Simulation summary

wurtzite AlP in P6₃mc, at a pressure of 4 GPa | DFT (PBEsol) | cell parameter a 3.807 Å | lattice parameter c 6.252 Å | ρ 2.452 g/cm^3 | mean distance to the closest neighbouring atom 2.334 Å | shortest center-to-vertex distance in the Al coordination polyhedron 2.334 Å | d_max from Al to its first coordination shell 2.343 Å [measured: AlP (F-43m) at ambient pressure: density = 2.38 g/cm³ (298 K)]
O₆PbSrTi₂ in Fm-3m | DFT (r2SCAN) (remark: doubtful) | orientationally averaged effective hole mass (harmonic average) 1.019 m₀
ZrVSi2 in Pmc21 | DFT (PBE) | density of electronic states g(E) within roughly 0.2 eV on either side of the Fermi level 0.632 states/eV per atom
ReSSe in R3m, in the WSSe lattice | PBE+D3(BJ) | density of electronic states g(E) within roughly 0.2 eV on either side of the Fermi level 0.890 states/eV per atom | avg. Fermi velocity vF 2.725 10⁵ m/s
Hf₂NbO₈Ti in Pmmm | DFT (PBEsol) | magnetic moment per atom 0.03 Bohr magnetons per atom
alpha-Sn in Fd-3m | DFT-LDA (remark: without LO-TO splitting) | highest optical phonon frequency at Γ 181 cm-1 [measured: Sn (alpha-Sn, diamond structure, Fd-3m): highest zone-centre phonon = 197 cm⁻¹ (film, Raman spectroscopy)]
NbP in P-6m2, -1.5% isotropic strain within the (0001) plane | DFT (PBEsol) | density of electronic states g(E) within roughly 0.2 eV on either side of the Fermi level 0.212 states/eV per atom | avg. Fermi velocity vF 3.178 10⁵ m/s | total energy per atom referenced to zero strain 6.686 meV per atom | mean in-plane normal stress in the tension-positive convention -4.468 GPa
Al₄C₅HfZr in R3m | WC (remark: doubtful: it includes the strain energy of another functional's geometry) | formation energy from the elements -0.44 eV/atom
FeCoP in Amm2 | RPBE (remark: doubtful: it includes the strain energy of another functional's geometry) | formation energy from the elements -0.43 eV/atom
chalcopyrite CuGaSe2 in I-42d, +0.75% biaxial strain in the (001) plane | DFT-LDA (remark: doubtful: the gap is so narrow that the bands may be crossed or inverted) | calculated band gap Eg 0.12 eV [measured: unstrained CuGaSe2 (chalcopyrite, I-42d): band gap = 1.67 eV (direct)]
Hf2TiN3 in Immm, +3% biaxial strain in the (010) plane | PET-MAD-S 1.6 (machine-learned potential) | total energy per atom referenced to zero strain 30.78 meV per atom | mean in-plane normal stress in the tension-positive convention 13.63 GPa
IrO₄Ta in P2₁/c | MACE-MPA-0 (machine-learned potential) | lowest optical phonon frequency at Γ (imaginary shown as negative) -77.21 cm-1
BaPbTi2O6 in Amm2, +0.8% uniaxial strain along [001] | DFT (PBEsol) | cell parameter a 7.829 Å | lattice parameter b 5.638 Å | lattice parameter c 5.737 Å | ρ 7.033 g/cm^3 | mean distance to the closest neighbouring atom 2.026 Å | shortest center-to-vertex distance in the Ba coordination polyhedron 2.767 Å
Al₂CoRu in P4/mmm, at a pressure of 6 GPa | DFT (r2SCAN) | density of electronic states g(E) within roughly 0.2 eV on either side of the Fermi level 0.424 states/eV per atom | avg. Fermi velocity vF 5.022 10⁵ m/s
CIY, two-dimensional crystal | DFT (PBEsol) | vacuum work function 4.35 eV
Al₂AsGa₃Sb₄ in Imm2, +6.75% shear, axes [100] and [001] | DFT (r2SCAN) | calculated band gap Eg 0.34 eV
SbTiNbO6 in P-1, +1% biaxial strain in the (001) plane | GLLB-SC | calculated band gap Eg 3.59 eV
S₂W, two-dimensional crystal, biaxially strained in plane by -1.5% | DFT-LDA | mean distance to the closest neighbouring atom 2.375 Å | height difference Δz between the highest and lowest atoms 3.154 Å | shortest center-to-vertex distance in the W coordination polyhedron 2.375 Å | d_max from W to its first coordination shell 2.375 Å
O₄VZn₂ in Imma | PBE+U | largest atomic spin magnetic moment 1.010 μ_B
HgS₄Sc₂ in P-42m | DFT (r2SCAN) | formation energy from the elements -1.42 eV/atom
Ge₂Sc₂Te₅ in P-3m1 | hybrid DFT (HSE06) | calculated min. direct gap 1.130 eV
CuCrS2 in R3m | DFT (PBEsol) | cell volume per atom 15.6 Å³/atom [measured: volume = 16.20 Å³/atom (4 K, diffraction)]
Zn2MnGe2 in Imm2 | DFT (PBEsol) | ρ 6.593 g/cm^3 | mean distance to the closest neighbouring atom 2.464 Å | cell parameter a 4.141 Å | lattice parameter b 5.600 Å | lattice parameter c 7.190 Å | average of the 12 shortest interatomic distances from the Mn site 2.782 Å
In2GaP3 in Cc | PBE+D3 (remark: doubtful: it includes the strain energy of another functional's geometry) | relative energy E_rel (reference: Imm2 ordering) -1.880 meV per atom